Computed values

* Co₅Ti [Amm2, #38]: DFT (LDA) net spin moment 0.77 μB/atom
* Li2MgSnSe3S [P1]: DFT-r2SCAN (remark: without LO-TO splitting) maximum zone-center phonon frequency (no LO-TO splitting) 362 cm^-1
* Ca₄GeAs [P4/mmm, #123], in the Ca₄SnAs lattice: BEEF-vdW D(E) averaged from about 0.2 eV below to about 0.2 eV above EF 0.502 states/eV per atom
* LuSc₃O₆ [R3, #146]: r2SCAN+D3(BJ)-ATM calculated bandgap energy 4.84 eV
* Ra₂SrHf₂O₇ [I4/mmm, #139]: DFT (LDA) calculated bandgap energy 3.58 eV
* HfAuSn [F4̄3m, #216]: DFT-PBEsol D(E) averaged from about 0.2 eV below to about 0.2 eV above EF 0.690 states/eV per atom, mean Fermi velocity ⟨vF⟩ 4.435 10⁵ m/s, polycrystalline shear modulus in the Voigt-Reuss-Hill approximation 23.71 GPa, aggregate Young's modulus Y (VRH) 66.76 GPa, C11 146.0 GPa, C12 107.7 GPa
* AlB₂ (aluminium diboride) [P6/mmm, #191]: r2SCAN-L D(E) averaged from about 0.4 eV below to about 0.4 eV above EF 0.122 states/eV per atom
* RbTlSiSe₃ [P1, #1]: SG4 hole conductivity effective mass (directional harmonic mean) 1.349 m₀
* HfTiIr₂Zn₂Ga₂ [P4̄m2, #115]: DFT-HSE06 (remark: doubtful: the gap is so narrow that the bands may be inverted) hole conductivity effective mass (directional harmonic mean) 0.457 m₀
* AgCuAl₂O₄ [P6̄m2, #187], biaxial ε∥ = -3.6%, (0001) plane: DFT-PBEsol ΔE vs. the undeformed cell 34.48 meV/atom, average in-plane stress (tensile positive) -15.47 GPa
* MgCdSc₈Zr₂ [I4/mmm, #139], biaxial ε∥ = -0.8%, (110) plane: DFT-PBEsol calculated bandgap energy 0.00 eV
* PbSn₄SeTe₄ [I4mm, #107]: DFT-PBEsol formation energy per atom -0.32 eV atom⁻¹
* Pb₂Zn₃CdO₆ [C2, #5]: HISS+SOC (remark: without LO-TO splitting) maximum zone-center phonon frequency (no LO-TO splitting) 621 cm^-1
* BSe (boron monoselenide) [Fmm2, #42]: DFT (LDA) cell volume per atom 16.0 Å^3/atom
* W₆PbGe₂P₃ [Cmm2, #35]: PET-OMAD-S (machine-learned potential) formation energy per atom 0.05 eV atom⁻¹
* ZnTiN₂ (zinc titanium nitride) [P3m1, #156]: PET-OMAD-S (machine-learned potential) formation energy per atom -0.96 eV atom⁻¹
* Hf₃TaC₄ [I4/mmm, #139]: PET-OMat-S (machine-learned potential) formation energy per atom -0.95 eV atom⁻¹
* MgZn4SSe4 [R3m]: DFT-PBEsol static dielectric constant ε0 9.6
* MnNiIrSn [Pmmm]: MACE-MPA-0 (machine-learned potential) polycrystalline shear modulus in the Voigt-Reuss-Hill approximation 61.08 GPa, aggregate Young's modulus Y (VRH) 162.9 GPa, Poisson's ratio (Hill) 0.334, polycrystalline longitudinal elastic wave velocity vl 4.550 km/s, transverse elastic wave velocity in the polycrystal 2.272 km/s, Debye temperature (elastic) 308.4 K
* Ir₃Au [R3̄m, #166], biaxial ε∥ = +1%, (0001) plane: SevenNet-0 (machine-learned potential) cell volume per atom 15.5 Å^3/atom
* ZrTiB₄ [P6/mmm, #191]: DFT-r2SCAN cell volume per atom 9.4 Å^3/atom
* ZnTe (zinc telluride): PET-OMAD-S (machine-learned potential) cell volume per atom 28.0 Å^3/atom [observed: volume 28.22 Å³/atom (diffraction)]
* CaYPt4Ga2 [P-6m2]: HSE12s calculated bandgap energy 0.00 eV
* MgHgZn₂S₄ [P3m1, #156]: PET-OMat-S (machine-learned potential) bulk elastic modulus 59 GPa
* Ir₂InSn [P4/mmm, #123]: BEEF-vdW cell volume per atom 17.6 Å^3/atom
* WMo2Ru5 [Fmm2]: PET-OMAD-S (machine-learned potential) (remark: without LO-TO splitting) maximum zone-center phonon frequency (no LO-TO splitting) 264 cm^-1
* HfSn2S5Se [Cm], -3% uniaxial strain along [001]: PET-MAD-S 1.6+D3(BJ) (machine-learned potential) ΔE vs. the undeformed cell 2.491 meV/atom, uniaxial stress (tension positive) -1.210 GPa
* TaRu₂Al [Fm3̄m, #225], in the TaCo₂Al lattice: DFT-HSE06 minimum optical phonon frequency ω_min at the Γ point (imaginary modes negative) 221.8 cm^-1
* Au₅Al [P4/mmm, #123], in the Pt₅Al lattice: DFT-PBEsol (remark: doubtful) unscreened plasma frequency along c 7.196 eV
* Cd₃Hg₂SSe₄ [R3m, #160]: BEEF-vdW formation energy per atom -0.41 eV atom⁻¹
* Cs₄ZnP₂ [R3̄m, #166]: DFT-PBEsol cell volume per atom 40.9 Å^3/atom
* VB3 [R-3m]: DFT-PBEsol formation energy per atom -0.42 eV atom⁻¹